SrAl2H2 (P-3m1): calculated and measured properties

Lattice constant a
- expt.: 4.525 Å (diffraction)
- expt.: 4.528 Å
- calculated, DFT (PBEsol): 4.505 Å

Volume
- expt.: 16.75 Å³/atom (diffraction)
- calculated, r²SCAN+rVV10: 16.67 Å³/atom
- calculated, DFT (r2SCAN): 16.88 Å³/atom
- calculated, HSEsol: 16.15 Å³/atom
- calculated, r²SCAN-L: 16.59 Å³/atom
- calculated, PET-OMat-S (machine-learned potential): 16.67 Å³/atom
- calculated, PET-OMAD-S (machine-learned potential): 15.96 Å³/atom
- calculated, PET-MAD-S 1.6 (machine-learned potential): 16.72 Å³/atom
- calculated, DFT (LDA): 15.38 Å³/atom
- calculated, hybrid DFT (HSE06): 16.69 Å³/atom
- calculated, DFT (PBEsol): 15.97 Å³/atom

Lattice constant c
- expt.: 4.721 Å
- calculated, DFT (PBEsol): 4.542 Å